Calculated properties

Within PBEsol, ordered Mg0.5Zn0.5O (P3m1, No. 156) (-4.5% (0001) biaxial strain) is found to have a calculated lowest direct bandgap of 1.685 eV. As measured, Mg0.5Zn0.5O (alloy, P63mc) has a band gap of 4.5 eV (film).
Ca2CuFeO4 (P4/mmm, No. 123) (+3.6% (001) biaxial strain) was studied in r²SCAN, where its calculated band gap E_g equals 0.00 eV.
Within PBE, wurtzite ZnO (P63mc) (+2.4% uniaxial strain along [0001]) is found to have an a of 3.263 Å, a c-axis lattice parameter of 5.433 Å, a crystallographic density D_x of 5.394 g/cm³, an average nearest-neighbor distance of 2.008 Å, a shortest O–X distance (X in the first shell) of 2.008 Å and a longest center-to-vertex distance in the O coordination polyhedron of 2.022 Å. In experiments on unstrained ZnO (P63mc), a = 3.25, c = 5.21 Å. In experiments on unstrained ZnO (zincite, P63mc), the density is 5.6 g/cm³ (synthetic).
Co3Ga2Sn2 (Cm, No. 8) was studied in PBE, where its heat of formation equals -0.07 eV/atom.
Within SCAN, cubic vanadium carbide is found to have an elastic constant C44 of 247.4 GPa, a Poisson's ratio (Hill) of 0.203, a longitudinal sound velocity v_l (polycrystalline) of 10.67 km/s, a transverse elastic wave velocity in the polycrystal of 6.513 km/s and a Debye temperature derived from elastic moduli of 1033 K. In experiments on it, the Poisson's ratio is 0.22 (298 K).
aluminum arsenide (-2% (001) biaxial strain) was studied in HSE06@PBE, where its calculated band gap E_g equals 1.98 eV. As measured, unstrained AlAs (F-43m) has a band gap of 2.16 eV (298 K).
Within PET-OMat-S+D3(BJ) (machine-learned potential), ordered CdSe0.8Te0.2 (I-4m2, No. 119) is found to have an arithmetic mean of the Voigt and Reuss shear moduli of 13.74 GPa, a VRH Young's modulus of 37.60 GPa, an elastic constant C11 of 71.55 GPa, an elastic constant C12 of 29.90 GPa, an elastic constant C13 of 42.32 GPa and an elastic constant C33 of 57.19 GPa.
Within rev-vdW-DF2, BC8 germanium (-2% (111) biaxial strain) is found to have a mean density of states in a window of roughly ±0.2 eV centred on E_F of 0.210 states/eV per atom, an E(ε) − E(0) of 6.544 meV atom⁻¹ and a mean in-plane stress σ_∥ (positive = tensile) of -2.382 GPa.
ordered Hf0.5Ti1.5N (Pmn2_1, No. 31) (+1.2% (001) biaxial strain) was studied in PBEsol, where its atomic volume equals 12.9 Å^3/atom.
Within PBE, GeBi2Se2Te2 (I-4m2) is found to have a heat of formation of -0.11 eV/atom.
Within PBEsol, Ba3CaN2O (P4/mmm) is found to have an atomic volume of 23.8 Å^3/atom.
Na2TaSbO6 (R-3, No. 148) was studied in PBE, where its atomic volume equals 12.0 Å^3/atom.
Within PBEsol, V4ZrN5 (R-3m, No. 166) is found to have a mean density of states in a window of roughly ±0.2 eV centred on E_F of 0.698 states/eV per atom.
ordered Ge0.3Si0.7 (I-4m2, No. 119) was studied in PBEsol, where its electron effective mass equals 0.27 mₑ.
Within PBE, coloradoite (mercury telluride) is found to have a calculated band gap E_g of 0.00 eV. In the lab, it shows a band gap of 0.0 eV (zincblende, 298 K, zero-gap, direct).
GaScO3 (Cm) was studied in PBEsol, where its shortest O–X distance (X in the first shell) equals 1.864 Å and its longest center-to-vertex distance in the O coordination polyhedron equals 2.160 Å.